DFT results

monoclinic Hf2Zr2Si3Ge (Pm), +1.2% (001) biaxial strain / DFT (PBEsol) / distance from Zr to its farthest first-shell neighbor 2.973 Å / strain perpendicular to the (001) plane -1.066 %
Cu3PdN (Pm-3m) / DFT (PBEsol) / mass density 9.238 g/cc / average nearest-neighbor distance 2.070 Å / unit-cell edge length a 3.824 Å / average of the 2 shortest interatomic distances from the Cu site 1.912 Å
tetragonal Cd2ZnS3 (I-4m2) / DFT (PBEsol) / reciprocal of the direction-averaged inverse hole effective mass 0.302 m0
hexagonal MoNbS4 (P-6m2) / DFT-LDA / DOS near E_F (about ±0.2 eV) 0.434 states/eV per atom
cubic RuCo (Pm-3m) / DFT (PBEsol) (remark: doubtful) / DOS near E_F (about ±0.2 eV) 1.709 states/eV per atom
trigonal InGe2SbTe5 (P3m1) / rev-vdW-DF2 / ΔE_f -0.14 eV atom⁻¹
Pb2ZrTiO6 (Pmm2) / WC (remark: doubtful: it includes the strain energy of another functional's geometry) / ΔE_f -2.44 eV atom⁻¹
monoclinic InPb (C2/m) / PBE+D3 / DOS near E_F (about ±0.2 eV) 0.459 states/eV per atom / mean Fermi velocity ⟨v_F⟩ 10.74 10⁵ m/s
rhombohedral CdZnO2 (R3m), -1% (11-20) biaxial strain / DFT (PBE) / atomic volume 14.5 Å3/atom
hexagonal SrCaMg4 (P63mc), -4.5% (0001) biaxial strain / DFT (PBEsol) / DOS near E_F (about ±0.4 eV) 0.748 states/eV per atom / energy difference ΔE with respect to the unstrained lattice 22.06 meV per atom / mean in-plane stress σ_∥ (positive = tensile) -2.863 GPa
orthorhombic CoPO4 (Pnma) / PBE+U / largest local spin magnetic moment μ_spin 3.100 Bohr magnetons; vs lab value: ordered moment 3.1 μB (for Co, neutron powder diffraction)
NiAs-type NiTe (P63/mmc), -0.5% (0001) biaxial strain / r2SCAN meta-GGA / DOS near E_F (about ±0.2 eV) 0.600 states/eV per atom / mean Fermi velocity ⟨v_F⟩ 4.880 10⁵ m/s / energy difference ΔE with respect to the unstrained lattice 0.551 meV per atom / mean in-plane stress σ_∥ (positive = tensile) -0.967 GPa
triclinic BaP2Cr2O8 (P1) / PBE+U / atomic volume 15.3 Å3/atom
monoclinic Sn4SSe3 (Pm), [001] axis strained uniaxially by +2% / rev-vdW-DF2 (remark: doubtful) / m_e* 0.23 m0
tetragonal CeRu2Si2 (I4/mmm), [100] axis strained uniaxially by -3% / DFT (PBEsol) / energy difference ΔE with respect to the unstrained lattice 7.010 meV per atom / uniaxial stress σ (positive in tension) -4.285 GPa
ZrSi2N4 (P21/m) / DFT (PBEsol) / atomic volume 12.4 Å3/atom
AgSbF2Br2 (P4mm) / DFT-LDA (remark: doubtful: it relaxed to a cell whose proportions differ from the given one's by over 8%) / DOS near E_F (about ±0.2 eV) 0.095 states/eV per atom
Co3PbN (Pm-3m) / revPBE / DOS near E_F (about ±0.2 eV) 0.674 states/eV per atom / spin polarization near the Fermi level -32.87 % / largest local spin magnetic moment μ_spin 1.206 Bohr magnetons
alpha-Al2S3, -1% (0001) biaxial strain / DFT (PBE) / theoretical direct band gap 3.255 eV; vs lab value: unstrained Al2S3 (P61): band gap 4.1 eV
hexagonal Ba3FeN3 (P63/m) / DFT (PBEsol) / unit-cell edge length a 7.961 Å / c 5.577 Å / mass density 5.531 g/cc / average nearest-neighbor distance 2.188 Å
orthorhombic Fe8Co5Pd3 (Cmm2) / DFT (PBE) / ΔE_f 0.01 eV atom⁻¹
trigonal Al4TaC4 (P-3m1) / DFT (PBE) / DOS near E_F (about ±0.4 eV) 0.112 states/eV per atom
GdO (R3m) / r2SCAN meta-GGA / largest local spin magnetic moment μ_spin 6.845 Bohr magnetons
vacancy-ordered double perovskite Cs2TeCl6 (Fm-3m), -2% (001) biaxial strain / DFT-LDA / m_e* 0.60 m0